Computed values

In the lab, Pr (Fm-3m) shows a volume of 34.37 Å³/atom (diffraction). We ran DFT (r2SCAN) on face-centered cubic praseodymium and found that its volume is 36.7 Å^3/atom.
We ran hybrid DFT (HSE06) on CsDyI6Sn in P312, #149 (remark: 4f levels left out) and found that its calculated VBM–CBM gap is 3.45 eV.
We ran r2SCAN+U+rVV10 on H6MnO16S4 in P2_1/c, #14 and found that its band gap pressure coefficient is 5.9 meV/GPa, its calculated bandgap volume deformation potential α_V is -0.11 eV, its calculated hydrostatic deformation potential of the lowest direct gap (dE/d ln V) is -0.14 eV, its volume dependence of the magnetic moment, ∂ln m/∂ln V is 0.00 and its bulk modulus is 19.3 GPa.
We ran DFT (r2SCAN) on Pb3TeZr5 in P6_3/mcm, #193 and found that its unscreened free-electron (Drude) plasma energy is 2.10 eV, its minimum unscreened ħω_p over polarizations is 1.82 eV, its lowest plasmon frequency is 15.95 eV, its solar absorptance of an opaque sample is 48 %, its luminous transmittance of a 10 nm thick film is 29 % and its width of the hyperbolic region is 0.00 eV.